Calculated properties

Q: What does r2SCAN meta-GGA give for Sc2Os5B4 [Pbam]?
A: The bulk modulus is 295 GPa.

Task: estimate the r2SCAN meta-GGA result for Al4SiC4 [Pnma] (elements: metals).
Answer: lowest energy change on exchanging the positions of two dissimilar atoms -0.28 eV

Task: estimate the r2SCAN meta-GGA result for Y12Co6Si [Im-3, No. 204].
Answer: net spin moment 0.03 μB/atom

Task: estimate the r2SCAN meta-GGA result for ZrIr [Cmcm, No. 63].
Answer: ΔE_H* (r2SCAN) -1.03 eV and r2SCAN-calculated ΔΔE_ads(H − S) 1.63 eV

Task: estimate the the study of doping limits (r²SCAN+rVV10, against HSE06's band edges) result for PbLa2S4 [I-42d, No. 122].
Answer: n-type doping limit (E_CBM − EF) 0.89 eV and VBM-referenced Fermi energy at the hole-doping limit 1.45 eV

Task: estimate the the study of a defect (r²SCAN, against HSE06's band edges) result for a Sc-for-Cu substitution (ScCu) in Cu3PSe2S2 [Pmn2_1, No. 31].
Answer: ΔEf of the defect at midgap under optimal growth conditions for its formation 2.68 eV and defect formation energy E_f (most stable site, EF at mid-gap, growth conditions favoring the defect) 2.68 eV

Task: estimate the HSE06 hybrid DFT result for CuInTe2 [I-42d, No. 122].
Answer: calculated Eg^dir 0.98 eV and calculated fundamental gap including spin–orbit effects 0.73 eV
In experiments on it, the band gap is 1.06 eV and the band gap is 0.98 eV.

Q: What does r2SCAN meta-GGA give for Mg3Au2In [Pmc2_1, No. 26]?
A: The calculated band gap Eg is 0.00 eV.